Within vdW-DF-cx, Ti3AlN (space group Pm-3m) (-1.5% uniaxial strain along [110]) is found to have a calculated band-gap energy of 0.0 eV.
PbSnO2 (space group P4/nmm) was studied in HSE06@PBE, where its calculated band-gap energy equals 1.2 eV.
Within LDA, Ni2In-type Rb2S (space group P63/mmc) is found to have a calculated band-gap energy of 2.1 eV.
stishovite (O2Si) (space group P42/mnm) was studied in LDA, where its calculated band-gap energy equals 5.7 eV. In experiments on it, the optical gap is 8.75 eV (single crystal, 290 K, optical absorption threshold).
Within GLLB-SC, a sheet of GaS (+1.5% uniaxial strain in its plane, at right angles to a shortest lattice vector) is found to have a calculated band-gap energy of 3.9 eV.
Within PBE0, AgBiClP (space group Pmn21) (+1.5% uniaxial strain along [100], other dimensions held) is found to have a calculated band-gap energy of 1.6 eV.
HfN5Ti2Zr2 (space group R3m) was studied in r²SCAN, where its calculated band-gap energy equals 0.0 eV.
GeSi2 (space group Imma) was studied in HSE06, where its calculated band-gap energy equals 1.0 eV.
CrSb2 (space group Fdd2) (-1.5% biaxial strain in the (010) plane) was studied in PBE, where its calculated band-gap energy equals 0.0 eV. Measurements on unstrained CrSb2 (orthorhombic marcasite, Pnnm) find a band gap of 0.14 eV (electrical resistivity).
Within GW (G0W0 from PBE), rock-salt PbTe (space group Fm-3m) is found to have a calculated band-gap energy of 1.1 eV. In the lab, it shows a band gap of 0.29 eV (bulk).
Within LDA (VWN), GeSiV (space group Fdd2) (+1.5% uniaxial strain along [100]) is found to have a calculated band-gap energy of 0.0 eV.
Within HSE06, Cs2CuBiF6 (space group Fm-3m) is found to have a calculated band-gap energy of 2.7 eV.
Within HSE06@PBE, Ba2O6SnZr (space group Fm-3m) (at 6 GPa) is found to have a calculated band-gap energy of 6.4 eV. Experimentally, BaZr0.5Sn0.5O3 (alloy, Pm-3m) at ambient pressure has a band gap of 4.2 eV (UV-vis diffuse reflectance at room temperature).
H2O4Se (space group P212121) (-0.5% uniaxial strain along [010]) was studied in LDA, where its calculated band-gap energy equals 3.5 eV.
Within HSE06@PBE, AlNbO6Pb2 (space group P4/mmm) (+1.5% biaxial strain in the (001) plane) is found to have a calculated band-gap energy of 2.2 eV.
GeN4Si2 (space group Pm) (+3% biaxial strain in the (001) plane) was studied in GFN1-xTB (tight binding), where its calculated band-gap energy equals 3.5 eV.